First-principles data

crystal; symmetry; system; measured; theory; remark; result
antiperovskite Na3OI; -; +2.4% (001) biaxial strain; -; DFT (PBE); without LO-TO splitting; highest zone-center phonon 326 cm⁻¹
hexagonal NaSb; #194; -; NaSb (P21/c): volume 29.80 Å³/atom (diffraction); DFT (PBEsol); -; volume 35.8 Å³ per atom
trigonal calcium magnesium nitride; #164; -; -; SevenNet-l3i5 (machine-learned potential); -; lowest optical phonon at the zone centre (negative if imaginary) 187.9 cm⁻¹
ZrSSe; -; 2D slab; -; DFT (PBEsol); -; electron affinity 5.26 eV
tetragonal CoNiAl2; #123; -; -; EAM (force field); -; volume 13.2 Å³ per atom
MnRuPt4Al2; R-3m; -; -; DFT (r2SCAN); doubtful: it includes the strain energy of another functional's geometry; formation energy -0.57 eV per atom
monoclinic Ge5Si11; #6; +1% (010) biaxial strain; -; DFT (PBE); -; "energy relative to the unstrained cell 2.263 meV/atom; mean in-plane stress, positive in tension 1.791 GPa"
trigonal selenium; #152; -; volume 27.26 Å³/atom (diffraction); PBE+D3(BJ); -; volume 24.4 Å³ per atom
hexagonal B3V3N8; #174; -; -; PET-OMAD-S (machine-learned potential); -; volume 9.5 Å³ per atom
monoclinic Pt2SSe3; #8; -0.8% (100) biaxial strain; -; PBE+D3(BJ); -; "lattice constant a 11.60 Å; lattice constant b 3.693 Å; lattice constant c 6.397 Å; density 9.573 g/cm³; mean distance to the nearest neighbour 2.463 Å; shortest distance from S to its first shell of neighbours 2.410 Å"
rhombohedral Nb7Ni6; #166; -; -; SevenNet-0 (machine-learned potential); -; volume 14.7 Å³ per atom
spinel CdY2Se4; -; -; -; DFT (LDA); -; hole mass (harmonic mean over directions) 0.303 m_e
cubic V3Al2N; #213; in the unit cell of V3Ga2N; -; DFT (PBEsol); -; "mean distance to the nearest neighbour 2.166 Å; mean distance from the Al site to its 12 nearest neighbours 2.651 Å"
tetragonal MgTe3; #113; -1% (001) biaxial strain; -; mBJ; -; calculated smallest direct gap 1.183 eV
monoclinic La3Al3N2O6; #8; -; -; PBEsol+D3; -; calculated band gap 2.41 eV
monoclinic Sn2Ge2SSe3; #6; -; -; rev-vdW-DF2; -; volume 24.8 Å³ per atom
wurtzite cadmium telluride; -; -; "CdTe (F-43m): shear modulus 14 GPa (polycrystal, 298 K); CdTe (zincblende, F-43m): Young's modulus 37 GPa"; DFT (PBEsol); -; "shear modulus (Hill average) 13.81 GPa; Young's modulus (Hill average) 37.33 GPa; elastic constant C11 61.13 GPa; elastic constant C12 35.11 GPa; elastic constant C13 28.18 GPa"
orthorhombic InAl2P2As; #44; -; -; DFT (PBEsol); -; electron effective mass 0.33 electron masses
CdZnSSe; P3m1; -1% biaxial strain in the (0001) plane; -; DFT (PBE); -; strain normal to the (0001) plane 0.667 %
tetragonal Zr2V3C2N3; #107; in the unit cell of Zr2Nb3C2N3; -; DFT (LDA); -; "density of states within about 0.2 eV of the Fermi level 0.819 states/eV per atom; spin polarisation near the Fermi level 3.68 %; largest spin moment on one atom 0.200 μB"
MoSTe; -; 2D slab; -; AM05; doubtful; ionization energy 4.36 eV
rhombohedral germanium monosulfide; #160; -1.5% (0001) biaxial strain; -; DFT (PBE); -; "energy relative to the unstrained cell 2.823 meV/atom; mean in-plane stress, positive in tension -1.406 GPa"
rhombohedral Al2PSb; #160; -1.5% biaxial strain in (10-10), no Poisson relaxation; -; DFT (PBEsol); -; "mean distance to the nearest neighbour 2.424 Å; shortest distance from Sb to its first shell of neighbours 2.567 Å; longest distance from Sb to its first shell of neighbours 2.624 Å"
cubic PtCuIr; #216; -; -; PET-OMat-S (machine-learned potential); without LO-TO splitting; highest zone-center phonon 266 cm⁻¹